First-principles data

compound	space group	case	experimental value	method	remark	theoretical band gap [eV]
Au3 Bi1 Mg2(110)	P4/mmm	slab thickness = 9.4 Å	-	HSE12s	-	0.00
KYO2	P63/mmc	(11-20) surface, 8.6 Å film	-	PBEsol	-	2.06
Cu1 Pd1(11-20)	R-3m	slab thickness = 9.4 Å	bulk Cu1 Pd1 (Pm-3m): band gap = 0 eV (metallic, no gap)	r2SCAN+SOC	-	0.00
Au1 Ba1 Bi2 Pt1	P21/m	-	-	MVS	-	0.00
Ga1 N1 O1 Zn1(010)	Pmc21	slab thickness = 11.2 Å	-	HSE12s	-	2.53
Mg3Hg2STe4	Cm	-	-	PBEsol	-	0.35
Ni2 Si3 Sn1 Sr2	Cm	-	-	AM05	-	0.00
Pu2RuOsB8	Amm2	-	-	HSE06	not the ground state	0.00
Ge3 Se2 Sn2 Te3	R3m	-	-	HSE06	-	0.38
As2 Ga5 N2 Sb1(11-20)	R3m	slab thickness = 3.7 Å	-	r²SCAN	-	1.95
SnBiSe	P3m1	sheet, 2 layers	-	HSE06	-	0.00
Ag1 Pd1 Zr1(11-20)	P63/mmc	slab thickness = 7.1 Å	-	HSE06	-	0.00
S3 Sc4 Se1 Te2	Cm	-	-	HSE06	-	0.89
C3 Mo1 Ta1 Ti1(010)	C2/m	slab thickness = 13.9 Å	-	PBEsol	-	0.00
MnFe2Ni2	R-3m	-	-	PBEsol+SOC	-	0.00
Ba3 Mg2	P4/mmm	-	-	HSE06	-	0.00